Calculated properties

formula, symmetry, case, method, remark, result, observed
aluminum nitride AlN, -, under biaxial strain of +1.2% in the (0001) plane, DFT (PBEsol), without LO-TO splitting, highest zone-center phonon 705 cm-1, "AlN (F-43m): highest zone-centre phonon = 646 cm⁻¹ (film, infrared spectroscopic ellipsometry)"
SrMg2Si2, P-3m1, -, DFT (PBEsol), -, formation energy -0.1 eV/atom, -
tungsten tantalum silicide WTaSi, Ima2, -, DFT (PBEsol), -, "density of states within about 0.2 eV of the Fermi level 0.723 states/eV per atom; Drude plasma energy (mean over directions) 4.265 eV; resistivity times mean free path, ρλ (mean over directions) 10.99 10⁻¹⁶ Ω m²", -
L21 AlPd2Hf, -, under 8 GPa, r2SCAN meta-GGA, -, volume 16 Å³/atom, -
ZnSiN2, P3m1, +2% biaxial strain in the (10-10) plane, DFT (PBEsol), -, computed band gap 0.6 eV, -
zinc-blende BN, -, under 4 GPa, WC, -, volume 6 Å³/atom, BN (F-43m) at ambient pressure: volume = 5.91 Å³/atom (diffraction)
YAlN2, P3m1, -, r2SCAN meta-GGA, -, electron effective mass 0.27 m_e, -
cubic BAs, F-43m, -2.4% biaxial strain in the (111) plane, PBE+D2, -, computed band gap 1.0 eV, unstrained BAs (F-43m): band gap = 1.8 eV (approximate value)